Hf₂Ge (No. 140) by HSE06 -> calculated bandgap energy 0.00 eV; vs expt.: band gap = 0 eV (metallic, no gap)
InGaAs2 (I-42d), (110) surface, 6.2 Å film by r2SCAN -> calculated bandgap energy 0.72 eV; vs expt.: Ga0.5In0.5As (alloy, F-43m): band gap = 0.72 eV (polycrystal, 300 K, direct, n = 5e16 to 2.5e18 cm-3, photoconductivity)
CuMoO4 (Cmcm), (110) surface, 9.6 Å film by PBEsol+DMFT -> calculated bandgap energy 0.00 eV
CaPb(101) surface (No. 123), 11.2 Å thick layer by PBEsol -> calculated bandgap energy 0.00 eV